GLLB-SC run on Zn₅Ge₃O₈ (space group Cm), at 1 GPa (remark: doubtful) finished: hole effective mass (harmonic mean over directions) = 2.240 m_e
PBE+U run on FeCuK₄F₈ (space group P4/mmm) finished: formation enthalpy = -2.71 eV/atom
PET-MAD-S 1.6 (machine-learned potential) run on Cu₂Ni (space group I4/mmm), +0.8% biaxial strain in the (001) plane finished: lowest optical phonon frequency at Γ (imaginary shown as negative) = 160.8 cm-1
GW (G0W0 from PBE) run on InScN₂ (space group P4/mmm) finished: calculated direct band gap = 1.490 eV
PET-OMat-S (machine-learned potential) run on Co₂Mo (space group Fd3̄m), +1.2% biaxial strain in the (001) plane finished: volume per atom = 12.2 Å³ per atom
PET-OMat-S (machine-learned potential) run on wurtzite ZnS (space group P6₃mc), started as wurtzite finished: volume per atom = 20.2 Å³ per atom [expt.: volume = 19.81 Å³/atom (diffraction)]
LDA run on Li3Au (space group Fm-3m) finished: volume per atom = 14.2 Å³ per atom [expt.: volume = 15.64 Å³/atom (diffraction)]
PBEsol run on Ag₇Pd (space group Pmm2) finished: volume per atom = 16.4 Å³ per atom
PBEsol run on TlSe-type TlS, at 2 GPa finished: volume per atom = 23.9 Å³ per atom [expt.: TlS (I4/mcm) at ambient pressure: volume = 25.76 Å³/atom (diffraction)]
r2SCAN run on W2MoSi6 (space group I4/mmm) finished: density of states within about 0.2 eV of the Fermi energy = 0.072 states/eV per atom
PBEsol run on LaAg2In (space group Fm-3m) finished: volume per atom = 22.4 Å³ per atom [expt.: volume = 22.90 Å³/atom (diffraction)]
PBEsol run on Sn₅Ge₃ (space group Cm), Cm order with 38% unlike pairs finished: volume per atom = 30.0 Å³ per atom